First-principles data

GaAl$_{4}$As$_{4}$Sb (I$\bar{4}$m2, tetragonal); DFT-r2SCAN; mean atomic volume 24 Å³/atom
monoclinic NaLiSrBr4 (Cm, no. 8), at 3 gigapascals; WC; mean atomic volume 26 Å³/atom
AlB$_{3}$AsSb$_{3}$ (Pmm2, orthorhombic); DFT (LDA); mean atomic volume 19 Å³/atom
Ba$_{2}$Zn$_{4}$Bi$_{3}$P (C222, orthorhombic); SOGGA; mean atomic volume 25 Å³/atom
LuZr$_{2}$N$_{3}$ (P$\bar{3}$m1, trigonal); optB86b-vdW+U; mean atomic volume 12 Å³/atom
Al$_{4}$PAs$_{3}$ (R3m, rhombohedral); WC; mean atomic volume 22 Å³/atom
silicon carbide (SiC) (P$\bar{6}$m2, hexagonal), under uniaxial strain of +0.5% in the [11$\bar{2}$0] direction; rev-vdW-DF2; mean atomic volume 14 Å³/atom; vs expt.: unstrained SiC (R3m): volume = 10.35 Å³/atom (diffraction)
CaLaCu2As2 (P-3m1); DFT-r2SCAN; mean atomic volume 21 Å³/atom
In$_{2}$GaAlAs$_{4}$ (R3m, rhombohedral); CAM-B3LYP; mean atomic volume 26 Å³/atom
Nb2V3Al (R-3m); PET-OMAD-S (machine-learned potential); mean atomic volume 15 Å³/atom
Cu$_{2}$HgSnS$_{4}$ (I$\bar{4}$2m, tetragonal); vdW-DF3-opt2; mean atomic volume 21 Å³/atom
LaRuRh (Imma, orthorhombic); HISS; mean atomic volume 19 Å³/atom
Ti$_{2}$Cd (I4/mmm, tetragonal); DFT-HSE06; mean atomic volume 18 Å³/atom; vs expt.: volume = 18.36 Å³/atom (diffraction)
Cd3HgSTe3 (P3m1); Stillinger-Weber (force field); mean atomic volume 31 Å³/atom
WIrO$_{4}$ (Cmmm, orthorhombic); DFT-r2SCAN; mean atomic volume 11 Å³/atom
CdHgS$_{2}$ (I$\bar{4}$2d, tetragonal); vdW-DF3-opt2; mean atomic volume 26 Å³/atom
PtZr$_{2}$S$_{3}$Se$_{3}$ (P3m1, trigonal); MACE-MPA-0+D3(BJ) (machine-learned potential); mean atomic volume 22 Å³/atom
SnPb3S2Se2 (Cm); DFT-r2SCAN; mean atomic volume 28 Å³/atom
Y3AsTe2 (P-3m1); r²SCAN+SOC; mean atomic volume 28 Å³/atom
K2SF6 (Fm-3m); DFT-HSE06; mean atomic volume 16 Å³/atom
LaPt$_{4}$Zn (P$\bar{6}$m2, hexagonal); optB88-vdW; mean atomic volume 19 Å³/atom
LaPrSc2Pt4Zn2 (No. 21); DFT-r2SCAN; mean atomic volume 21 Å³/atom
SnSiO4 (I-4), -1.2% uniaxial strain along [100]; PET-OMat-S (machine-learned potential); mean atomic volume 18 Å³/atom
Be$_{2}$Si$_{2}$Bi$_{3}$Sb (C2, monoclinic); DFT-HSE06; mean atomic volume 26 Å³/atom
RuTeSe (Pmn2$_{1}$, orthorhombic); DFT-r2SCAN; mean atomic volume 21 Å³/atom
HfNb4 (Fmmm); DFT-HSE06; mean atomic volume 19 Å³/atom
LiIBr2 (P63/mmc); DFT-r2SCAN; mean atomic volume 32 Å³/atom
B$_{3}$N$_{2}$As (C222, orthorhombic); GFN1-xTB (tight binding); mean atomic volume 8 Å³/atom
LiTlS (P3m1, trigonal); PET-OMat-S (machine-learned potential); mean atomic volume 26 Å³/atom
Mg$_{2}$CdHgTe$_{4}$ (I$\bar{4}$, tetragonal); DFT-PBEsol; mean atomic volume 34 Å³/atom
Sc$_{2}$InN$_{3}$ (I4/mmm, tetragonal); DFT-r2SCAN; mean atomic volume 12 Å³/atom
Li6YLuAs4 (C2/m); WC; mean atomic volume 17 Å³/atom